Calculated properties

HSE06 hybrid DFT predicts that Mo<sub>4</sub>W<sub>3</sub>Nb<sub>2</sub> (P-3m1) (-0.5% biaxial strain in the (0001) plane) has a calculated E<sub>g</sub> of 0.00 eV.

r2SCAN meta-GGA predicts that CuCa<sub>2</sub>Si (Fm-3m) (on the lattice of Ca2AgSi) has an average nearest-neighbor distance ⟨d<sub>NN</sub>⟩ of 3.133 Å and a mean bond length between the Cu site and its 8 nearest neighbours of 3.133 Å.

HSE12+SOC gives In2Y6Ga3Si (I4mm) a calculated E<sub>g</sub> of 0.00 eV.

r2SCAN meta-GGA gives PbGe<sub>5</sub> (Cm) a density of electronic states g(E) within roughly 0.4 eV on either side of the Fermi level of 0.106 states/eV per atom and a max. Γ phonon freq. (computed cell) of 267.7 1/cm.

HSE06 hybrid DFT gives VGe (P2<sub>1</sub>3) (on the lattice of RuGe) a density of electronic states g(E) within roughly 0.2 eV on either side of the Fermi level of 0.319 states/eV per atom.

r2SCAN meta-GGA predicts that Mo<sub>4</sub>TaNb<sub>2</sub> (R3m) has a bulk resistivity at room temperature of 6.3 μΩ·cm.

DFT (PBEsol) predicts that AlLaSeS (Pm) (+1.6% biaxial strain in the (001) plane) has a strain energy per atom of 4.454 meV/atom and an average in-plane stress (tensile positive) of 1.916 GPa.

rVV10 gives Ni2Ag3 (R-3m) (remark: doubtful) a largest local magnetic moment (spin contribution) of 0.226 μ_B.

Stillinger-Weber (force field) gives ordered Cd<sub>0.6</sub>Hg<sub>0.4</sub>Te (Imm2) an incompressibility of 42 GPa.

r²SCAN+SOC gives YOs2GeAs (I4mm) a density of electronic states g(E) within roughly 0.2 eV on either side of the Fermi level of 0.391 states/eV per atom.

LAK gives PbGeTe<sub>3</sub> (P-31m) (remark: doubtful: it includes the strain energy of another functional's geometry) a formation energy per atom of -0.11 eV per atom.

DFT (PBEsol) gives YZrPd2Sb2 (P-3m1) a formation energy per atom of -0.89 eV per atom.

DFT (PBEsol) predicts that RhPtMo<sub>2</sub> (Pmm2) has a lowest ω<sub>opt</sub>(Γ) (< 0 if imaginary) of 121.3 1/cm, an electron-phonon coupling strength λ of 0.316 and an electron mean free path (EMFP) at 300 K of 9.341 nm.

r²SCAN+SOC predicts that Bi<sub>3</sub>Y<sub>3</sub>La<sub>3</sub>Te<sub>2</sub>Se (Cm) (at 3 GPa) has a calculated E<sub>g</sub> of 0.00 eV.

DFT (PBEsol) gives Ir<sub>2</sub>CaBaGe<sub>6</sub> (Amm2) (at 6 GPa) a lowest ω<sub>opt</sub>(Γ) (< 0 if imaginary) of 79.32 1/cm.

DFT (PBEsol) predicts that CoPt2Sn (P4/mmm) (remark: not the ground state) has a lowest ω<sub>opt</sub>(Γ) (< 0 if imaginary) of 71.03 1/cm.

DFT (PBEsol) gives B<sub>7</sub>NAs<sub>6</sub> (R3) a lowest ω<sub>opt</sub>(Γ) (< 0 if imaginary) of 186.3 1/cm, a relative permittivity ε<sub>r</sub> (electronic contribution, averaged over directions) of 9.943, an isotropically averaged refractive index n(λ → ∞) of 3.153 and a birefringence Δn (n<sub>e</sub> − n<sub>o</sub>) of 0.021.

DFT (PBEsol) gives InBi<sub>2</sub>Te<sub>3</sub>SeCl (Cm) a formation energy per atom of -0.38 eV per atom.

rSCAN gives 2H-Si<sub>0.5</sub>Ge<sub>0.5</sub> (+3.6% shear strain between [11-20] and [0001]) a strain energy per atom of 4.354 meV/atom and a shearing stress (τ) of 1.812 GPa.

r2SCAN meta-GGA predicts that GaSrB<sub>2</sub>O<sub>6</sub> (R-3) (-0.5% biaxial strain in the (0001) plane) has a lowest ω<sub>opt</sub>(Γ) (< 0 if imaginary) of 125.1 1/cm.

DFT (PBEsol) gives Co<sub>4</sub>TiSc (F-43m) a bulk resistivity at room temperature of 42.6 μΩ·cm.

r2SCAN meta-GGA gives NiVCaSb<sub>2</sub> (F222) a density of electronic states g(E) within roughly 0.4 eV on either side of the Fermi level of 0.497 states/eV per atom, an electron spin polarization in an energy window around E<sub>F</sub> of 9.27 %, a max. Γ phonon freq. (computed cell) of 278.4 1/cm and a largest local magnetic moment (spin contribution) of 2.074 μ_B.

LDA (VWN) gives Li<sub>2</sub>Ta<sub>3</sub> (I4/mmm) (on the lattice of Ta3Cu2) a calculated E<sub>g</sub> of 0.00 eV.

r²SCAN-L predicts that VTaP2 (P-3m1) has a density of electronic states g(E) within roughly 0.2 eV on either side of the Fermi level of 0.566 states/eV per atom and an average electron speed at the Fermi level of 2.656 10⁵ m/s.

r2SCAN meta-GGA gives Be2Cd2HgS5 (R3m) a formation energy per atom of -0.73 eV per atom.

PET-OMat-S (machine-learned potential) predicts that ordered ScP<sub>0.25</sub>As<sub>0.75</sub> (Cmmm) (+3% uniaxial strain along [010], other dimensions held) has a strain energy per atom of 9.510 meV/atom and a σ<sub>uniaxial</sub> (tensile > 0) of 4.744 GPa.

vdW-DF2 gives B1 CsF (+0.75% biaxial strain in the (001) plane) a V/N of 28.5 Å³/atom. In the lab, unstrained CsF (Fm-3m) shows a volume of 27.11 Å³/atom (diffraction).

PET-MAD-S 1.6 (machine-learned potential) predicts that SrFI (P4/nmm) has an isotropic average of the lattice thermal conductivity tensor at 300 K of 2.301 W/(m K), a κ<sub>L</sub> (⊥ c, 300 K) of 3.140 W/(m K), a c-axis lattice thermal conductivity at 300 K of 0.623 W/(m K) and a directionally averaged lattice thermal conductivity at 300 K without isotope scattering of 2.302 W/(m K).

MACE-MPA-0 (machine-learned potential) gives Y<sub>3</sub>CdC (Pm-3m) a V/N of 23.8 Å³/atom.

DFT (PBEsol) gives NaGaSnS4 (I-4) a V/N of 25.5 Å³/atom.

HSE06 hybrid DFT gives SnAlPt (F-43m) an incompressibility of 132 GPa.

DFT (PBEsol) gives MgGeO<sub>3</sub> (C2/m) a total (electronic + ionic) dielectric constant of 8.6. Experimentally, MgGeO3 (Pbca) has a static permittivity of 6.8 (polycrystal, microwave dielectric measurement).